First-principles data

At the HSE06 level, Ti2SrBa2O7 (space group I4/mmm) shows a cell volume per atom of 14 Å3/atom.
At the r²SCAN+rVV10 level, the (10-10) SbTe2 surface (space group P-3m1) shows a γ_surf of 0.3 J m⁻².
At the r2SCAN level, the (10-12) Lu3SeS2 surface (space group P-3m1) shows an adsorption energy of intact H2 (r²SCAN) of -0.14 eV.
At the r²SCAN+U level, Pt3NiO6 (space group Cmmm) shows a cell volume per atom of 11 Å3/atom.
According to r²SCAN+rVV10, AlRh3Y2 (space group R-3m) has a cell volume per atom of 18 Å3/atom.
At the r2SCAN level, the (210) Zn2Mg9Sr surface (space group I4_1/amd) shows an adsorption energy of intact H2 (r²SCAN) of -0.09 eV.
At the r²SCAN+rVV10 level, the (100) surface of ZnAl2O4 spinel (space group Fd-3m) shows an electron affinity at the semilocal level of 1.78 eV and an ionization potential (semilocal DFT) of 6.55 eV.
At the an optimally tuned hybrid (PBE-based) level, YSeCl (space group Pmmn) shows a tuned fraction of short-range exact exchange of 35.0 % and a quadratic spread of the Wannier function used to tune the functional of 2.54 Å².
At the r2SCAN level, Pt3CaO6 (space group Cmmm) shows a cell volume per atom of 12 Å3/atom.
At the r2SCAN level, CaTa3NbO11 (space group P6322) shows a shear modulus of 56 GPa and a Young's modulus E of 154 GPa.
At the r2SCAN level, the (001) AlCo2 surface (space group P4/mmm) shows a γ_surf of 2.4 J m⁻².
At the r²SCAN+rVV10 level, Nd5Sb4Te (space group I4/m) shows a formation energy from the elements of -1.5 eV atom⁻¹.
At the HSE06 (on a learned potential's structures, which DFT didn't relax again where its forces were small, with any size correction from that potential's own relaxations, and in HSE06's lattice) level, ZnGaAlO4 (space group Imma) shows a HSE06-calculated migration energy Em of Cu_i along the easiest route of 0.441 eV.
According to r2SCAN, the (001) Ca3GeSi2O9 surface (space group P-1) has an ionization energy of 6.1 eV.
According to r2SCAN, ilmenite magnesium metatitanate has a formation energy from the elements of -3.2 eV atom⁻¹. Experimentally, MgTiO3 (R-3) has a formation enthalpy of -1576.2 kJ/mol, or -3.2672 eV/atom.
At the r2SCAN level, K2ZnO2 (space group Ibam) shows a cell volume per atom of 17 Å3/atom.
According to r2SCAN, the (110) CuPt3 surface (space group Cmmm) has a meta-GGA (r2SCAN) adsorption energy for *H of -0.68 eV, a meta-GGA (r2SCAN) adsorption energy for *S of -2.021 eV and a hydrogen adsorption energy minus sulfur adsorption energy with the r2SCAN meta-GGA functional of 1.34 eV.
According to r²SCAN+rVV10, the (010) Bi4Cd3Sb2 surface (space group P-1) has a γ_surf of 0.5 J m⁻².
At the PBEsol level, GaZrY (space group I4/mmm) shows a cell volume per atom of 23 Å3/atom.
At the r²SCAN+rVV10 level, the (121) surface of SbBr3 (space group Pnma) shows a γ_surf of 0.2 J m⁻².
At the r2SCAN level, TaZr7C8 (space group Fm-3m) shows an elongation of the Wulff polyhedron of 1, an equilibrium morphology flatness of 1, a largest {hkl} Wulff area fraction of 100 %, a mean surface energy of the equilibrium morphology of 1.675 J m⁻², a formation energy of a 5 nm nanoparticle of -0.786 eV atom⁻¹ and a Wulff shape sphericity Ψ of 0.81.
At the r2SCAN level, OsIn7As8S32 (space group C2) shows a shear modulus of 10 GPa and a Young's modulus E of 26 GPa.
According to r²SCAN+U, scaled to measurement, Ca2SrF6 (space group I4/mmm) has a r2SCAN+U-derived photon energy of Mn(II) emission of 2.36 eV.
At the r²SCAN+rVV10 level, AlAs3O6 (space group Cmc2_1) shows a formation energy from the elements of -1.6 eV atom⁻¹.
According to r2SCAN, the (10-10) Zn3Zr4 surface (space group P6/mmm) has a γ_surf of 1.8 J m⁻².
At the r2SCAN level, Ru3Ca2O8 (space group C2/m) shows a density of 5.11 g/cm³, an E_compound − E_competing phases of 35 meV per atom and an atomization energy per atom of 5.36 eV atom⁻¹.
According to r²SCAN+rVV10, In2Ca2S5 (space group P-3m1) has a formation energy from the elements of -1.5 eV atom⁻¹.
At the r2SCAN level, Ag6GeO4(SO4) (space group I41/amd) shows a bulk modulus of 80 GPa.
According to r2SCAN, the (3-1-21) AlMo2Ge3 surface (space group P3_212) has a γ_surf of 1.8 J m⁻².
At the r2SCAN level, Cu6BiSe6 (space group Pnma) shows a cell volume per atom of 20 Å3/atom. When it is measured, the volume is 20.06 Å³/atom (diffraction).
At the r²SCAN+U level, galaxite (manganese aluminum oxide) shows a lowest formation energy of an AB + BA antisite defect pair of 0.62 eV.
According to r2SCAN, the (100) NaCl-type lanthanum bismuthide surface has a meta-GGA (r2SCAN) adsorption energy for *H of 0.73 eV.